Calculated properties

crystal, space group, case, theory, remark, result, measured
Ag2SiTe3, "Imm2, #44", -, mBEEF, doubtful: it includes the strain energy of another functional's geometry, energy of formation -0.1 eV/atom, -
SnSi3C2Ge2, "Pmm2, #25", -, HSE06, -, volume 16 Å³/atom, -
SrPdH4, "Immm, #71", +1.5% shear strain between [001] and [100], LDA, -, calculated band gap 1.1 eV, -
half-Heusler ZrPtPb, -, -, MS2, -, mean electron mass 0.77 m_e, -
YV2Sn2, "I4/mmm, #139", -, AM05, -, density of states within about 0.2 eV of the Fermi level 0.516 states/eV per atom, -
K2V2Br5Cl, "Amm2, #38", on the lattice of Rb2V2Br5Cl, r²SCAN+rVV10, -, net moment 0.6 μB/atom, -
Pt2Mo-type VNi2, "Immm, #71", -, PBEsol, -, volume 11 Å³/atom, volume 11.57 Å³/atom (diffraction)
Ta4GaC2As, "P-6m2, #187", -, MACE-MPA-0 (machine-learned potential), -, volume 14 Å³/atom, -
CaNiPt2Al2, Cmmm, -, MACE-MPA-0 (machine-learned potential), -, volume 17 Å³/atom, -
ZrPt2Ni, "P4/mmm, #123", -, PBEsol+DMFT, -, largest lasting moment of a d shell in the paramagnet 0.035 μB; largest instantaneous moment of a d shell 1.010 μB; mass enhancement of the quasiparticles 1.168, -
Cd4Co, "I4/m, #87", +1.5% biaxial strain in the (001) plane, HSEsol, -, "density of states within about 0.2 eV of the Fermi level 0.260 states/eV per atom; energy relative to the unstrained cell 2.346 meV/atom; mean in-plane stress, positive in tension 1.290 GPa", -
SrCaZr2O6, "Imm2, #44", -, HSE03+SOC, -, lowest optical phonon at the zone centre (negative if imaginary) 32.56 cm⁻¹, -
Cd2MnS3, "P63mc, #186", +1% biaxial strain in the (11-20) plane, PBEsol, not the ground state, volume 24 Å³/atom, -
Mg3Pd2CuGa3, "P-62m, #189", -, LAK, doubtful: it includes the strain energy of another functional's geometry, energy of formation -0.4 eV/atom, -
SnSiC, "P-3m1, #164", +1.5% uniaxial strain along [1-100], PBEsol, -, "density of states within about 0.2 eV of the Fermi level 0.137 states/eV per atom; energy relative to the unstrained cell 2.039 meV/atom; uniaxial stress, positive in tension 2.480 GPa", -
SnGeSi4, Imm2, at 1 GPa, M05-2X, -, calculated band gap 2.6 eV, -
TaW4Nb, "Cmm2, #35", -, HSE06, -, calculated band gap 0.0 eV, -
Ga5P2As3, Cm, at 6 GPa, HSE06, -, calculated band gap 2.0 eV, "GaAs0.6P0.4 (alloy, F-43m) at ambient pressure: band gap 1.91 eV (300 K)"
SbGa3Se4TeS, "Cm, #8", -, optB86b-vdW, doubtful: it includes the strain energy of another functional's geometry, energy of formation -0.4 eV/atom, -
Zn2Ga3ScO8, R-3m, -, SevenNet-0 (machine-learned potential), -, elastic constant C44 53.69 GPa; Poisson's ratio (Hill average) 0.326; longitudinal speed of sound in a polycrystal 6.606 km/s; transverse speed of sound in a polycrystal 3.358 km/s; elastic Debye temperature 501.0 K, -
Co6Zn3Si2Ge, "Cmmm, #65", +2% biaxial strain in the (001) plane, r²SCAN+SOC, -, "density of states within about 0.4 eV of the Fermi level 0.527 states/eV per atom; energy relative to the unstrained cell 5.795 meV/atom; mean in-plane stress, positive in tension 4.810 GPa", -
Cs2Al2P2S, "C2/m, #12", -, EV93, doubtful, mean electron mass 0.42 m_e, -
rhombohedral LaAlO3, R-3c, -, r²SCAN0, -, calculated smallest direct gap 6.508 eV, band gap 5.6 eV (perovskite)
LaMo2C2, I4/mmm, -, HSEsol, -, volume 15 Å³/atom, -
Ta3B2S, "P63/mmc, #194", -, r²SCAN, -, phonon-limited resistivity at 300 K 23 μΩ cm, -
HfAgZn, "P4/nmm, #129", -, PBEsol, -, volume 17 Å³/atom, -
NaRhSe2, "R-3m, #166", -, MN15, -, calculated band gap 3.0 eV, -
Ti2SiN, "R-3m, #166", -, LDA, -, volume 12 Å³/atom, -
LiTaO3, Pm-3m, -, SCAN+rVV10, -, volume 12 Å³/atom, "LiTaO3 (R3c): volume 10.57 Å³/atom (293 K, diffraction)"
CsTlIn2Br4, "P2/m, #10", -, r²SCAN, doubtful, mean electron mass 0.41 m_e, -
VTi2Se4Te2, "C2/m, #12", -, LDA, -, net moment 0.1 μB/atom, -
Cu3Al, "Pmm2, #25", -, r²SCAN, -, volume 12 Å³/atom, -